Crystal; Symmetry; Functional; Volume [Å³ per atom]; experimental value
ZnKAs; No. 187; r2SCAN+rVV10; 26; ZnKAs (P63/mmc): volume = 26.43 Å³/atom (diffraction)
AcCrP₂O₈; No. 147; r2SCAN+U; 12; -
IrCoLaP₂; No. 119; r2SCAN meta-GGA; 17; -
MgO; No. 186; r2SCAN meta-GGA; 12; MgO (Fm-3m): volume = 9.33 Å³/atom (diffraction)
Mn₆YGe₆; No. 191; r2SCAN meta-GGA; 15; -
Ag3ClF2; Pmmn; r2SCAN meta-GGA; 17; -
MnRbBr₂Cl; No. 166; r2SCAN+U+rVV10; 29; -
BaCm₂Si₂S₈; No. 9; r2SCAN meta-GGA; 25; -
SnNi₂Y₄Ge₄; No. 12; r2SCAN meta-GGA; 20; -
C₁₂H₆F₄; No. 2; r2SCAN+rVV10; 10; volume = 11.05 Å³/atom (150 K, diffraction)
C₅H₅ClCuN₂O₃; No. 15; r2SCAN+rVV10; 10; volume = 11.11 Å³/atom (293 K, diffraction)
NpK₃O₄; No. 13; r2SCAN meta-GGA; 18; -
PdV2Te6; C2/m; r2SCAN+rVV10; 26; -
NpPbLiCl₆; No. 163; r2SCAN+rVV10; 27; -
La2Ni3InSi4; P-4m2; r2SCAN meta-GGA; 17; -
PaCeS₃; No. 62; r2SCAN meta-GGA; 23; -
C16H14ClNO4; P-1; r2SCAN+rVV10; 10; -
Rb₃Fr₂AtO₆; No. 12; r2SCAN meta-GGA; 22; -
CoZr₂Sc; No. 62; r2SCAN meta-GGA; 20; -
RbV2AsO8; P-3; r2SCAN meta-GGA; 15; -
SnAg₂YSe₄; No. 10; r2SCAN meta-GGA; 24; -
Li₃Cr₂C₂O₁₄P₂; No. 1; r2SCAN+U; 11; -
NaAlBr4; Pnma; r2SCAN+rVV10; 31; -
GaPtY₂; No. 11; r2SCAN meta-GGA; 23; -